In2Se [Fmm2], at 3 GPa / LDA / density of states within about 0.2 eV of the Fermi level: 0.294 states/eV per atom / mean Fermi velocity: 9.194 10⁵ m/s
Li₃Ag₂Cu [Amm2], (001) biaxial strain, ε_∥ = -3%, ε_⊥ = 0 / MACE-MPA-0 (machine-learned potential) / energy relative to the unstrained cell: 9.226 meV/atom / mean in-plane stress, positive in tension: -3.400 GPa
WO2 [Pbcn] / AM05 / density of states within about 0.4 eV of the Fermi level: 0.308 states/eV per atom
Ga₂Al₄N₅P [P3m1] / r2SCAN / density of states within about 0.4 eV of the Fermi level: 0.042 states/eV per atom
Ta₈Ru₃Zn [P4/mmm], 8 GPa / HISS+SOC / density of states within about 0.4 eV of the Fermi level: 0.476 states/eV per atom
CoNi₄ [I4/mmm] / PBEsol / formation energy: 0.0 eV per atom
GeSe [Pmma] / mBEEF / density of states within about 0.2 eV of the Fermi level: 0.053 states/eV per atom
C₃₈H₅₂N₂S₂ [P1̄] / r2SCAN+D3(BJ) (remark: doubtful: the cell isn't fully relaxed) / volume: 9 Å³ per atom; vs experiment: volume = 8.95 Å³/atom (100 K, diffraction)
NaSbTe2 [P1], P1 order with 58% unlike pairs / HSE06 / energy relative to the C2/c order: 13.65 meV/atom
Pb₂CuWO₆ [Fm3̄m], fixed Pb₂MnWO₆ cell / PBEsol+DMFT / largest lasting moment of a d shell in the paramagnet: 0.923 μB / largest instantaneous moment of a d shell: 0.971 μB
Ag4WO5 [I4/m], -1% biaxial strain in the (001) plane / PBEsol / energy relative to the unstrained cell: 1.739 meV/atom / mean in-plane stress, positive in tension: -1.698 GPa
CsK₂MnSe₄ [I4̄2m], two-up, one-down spin sequence / B1WC / largest spin moment on one atom: 2.428 μB / energy relative to the parallel start: -7.633 meV per Mn atom